Computed values

compound, symmetry, case, theory, remark, result, lab value
Ni₂PtCo₃Fe₂, No. 65, -, DFT-r2SCAN, -, N(E) within ~0.4 eV of EF 0.635 states/eV per atom; spin polarization P close to the Fermi level -56.48 %; G_VRH 84.88 GPa; Young's modulus (Voigt–Reuss–Hill average) 223.7 GPa; largest single-site spin moment (m_max) 3.120 Bohr magnetons; ν_VRH 0.318, -
Sr3PtAlIn2Sn2, Amm2, -, LDA (VWN), doubtful: it includes the strain energy of another functional's geometry, mixing energy relative to Sr₃PtIn₃Sn₂ and Sr₃PtAl₃Sn₂ in the P6̄2m structure -3.065 meV per atom, -
Mn₂MoB₄, No. 71, "(100) slab, film thickness 4.5 Å", BEEF-vdW, -, N(E) within ~0.2 eV of EF 0.527 states/eV per atom; spin polarization P close to the Fermi level 27.87 %; largest single-site spin moment (m_max) 2.660 Bohr magnetons, -
GaLaIn, No. 189, -, BEEF-vdW, -, formation enthalpy -0.55 eV per atom, -
SnCl2, C2/m, "sheet, 2 layers", DFT-HSE06, "doubtful: the cells may differ in a second way, such as a distortion that only some of them made, so their differences needn't come from the stated change", valence band maximum below the vacuum level 6.86 eV, "SnCl2 (Pnma): ionisation energy 6.6 eV (film, UPS)"
ZnMg₂SSe₂, No. 36, "(100) slab, film thickness 18.5 Å", DFT (LDA), doubtful: it includes the strain energy of another functional's geometry, surface formation energy 0.58 J/m², -
Ga₉Co₂Ba, No. 191, "neutral missing gallium atom (10-fold site), 24-atom simulation cell", r2SCAN+SOC, -, N(E) within ~0.4 eV of EF 0.329 states/eV per atom, -
Pd2ZnIn, Fm-3m, "(110) surface, 6.7 Å film", DFT-PBEsol, -, surface formation energy 1.12 J/m², -
Cu3Nb2O8, P-1, "Cl substituting for O (site 3 of 4), 6.25% Cl", r2SCAN+rVV10, not the ground state, net spin magnetic moment per cell 5 Bohr magnetons; largest single-site spin moment (m_max) 0.666 Bohr magnetons, -
PtCo₂Rh, No. 119, "(100) slab, film thickness 7.4 Å", DFT-PBEsol, -, N(E) within ~0.2 eV of EF 1.424 states/eV per atom; spin polarization P close to the Fermi level -42.03 %; largest single-site spin moment (m_max) 1.949 Bohr magnetons, -
MnAsS4, -, "Si substituting for As in a sheet, 1 in 6", DFT-HSE06, -, work function Φ 5.76 eV, -
BaZn2GeSi, I4mm, -, r2SCAN+D3(BJ), -, N(E) within ~0.4 eV of EF 0.158 states/eV per atom, -
Cs3IrF6, C2/m, -, DFT-r2SCAN, -, lattice parameter along the a axis 11.37 angstrom; lattice constant b 6.500 angstrom; c-axis length 6.988 angstrom, -
Na₃Rb₂Br₅, No. 12, "neutral missing bromine atom (next to 4 Na), 30-atom simulation cell", DFT-r2SCAN, -, net spin magnetic moment per cell 1 Bohr magnetons; largest single-site spin moment (m_max) 0.055 Bohr magnetons, -
cubic perovskite BaRuO3, Pm-3m, -, DFT-PBEsol, -, N(E) within ~0.4 eV of EF 0.630 states/eV per atom; spin polarization P close to the Fermi level 0.26 %; largest single-site spin moment (m_max) 1.035 Bohr magnetons, -
NiCaSiGe₂, No. 107, -, DFT-PBEsol, without LO-TO splitting, highest phonon wavenumber at q = 0 (without LO–TO splitting) 374 cm^-1, -
Mo₃W₂S₆Se₄, No. 8, -, HSE06+D3(BJ), -, theoretical band gap 1.46 eV, -
PtHfS₃Se, -, "phosphorus dopant on a selenium site in a sheet, 25% P substitution", DFT-PBEsol, -, net spin magnetic moment per cell 1 Bohr magnetons; largest single-site spin moment (m_max) 0.351 Bohr magnetons, -
Zn₃Cd₅S₇Se, No. 156, "neutral missing sulfur atom (site 6 of 7), 48-site supercell, all Δμ = 0 relative to the elemental phases", MACE-MPA-0 (machine-learned potential), -, E_form 2.44 eV, -
Y2CoSi2, C2/m, -, SevenNet-0 (machine-learned potential), -, atomic volume 18.9 Å³ per atom, -
YB₆, No. 221, "vanadium dopant on an yttrium site, substituted fraction x = 1/8", DFT-HSE06, -, N(E) within ~0.4 eV of EF 0.095 states/eV per atom; spin polarization P close to the Fermi level -8.89 %; net spin magnetic moment per cell 3.435 Bohr magnetons; largest single-site spin moment (m_max) 2.736 Bohr magnetons, -
SnVHf₂S₈, No. 10, -, PBEsol+DMFT, -, theoretical band gap 0.00 eV, -
Sc3NiC4, Immm, "(100) surface, 8.5 Å film", MS-B86bl, -, N(E) within ~0.2 eV of EF 0.415 states/eV per atom, -
Cd3S2Te, C2/c, -, MS0, doubtful: it includes the strain energy of another functional's geometry, formation enthalpy -0.40 eV per atom, -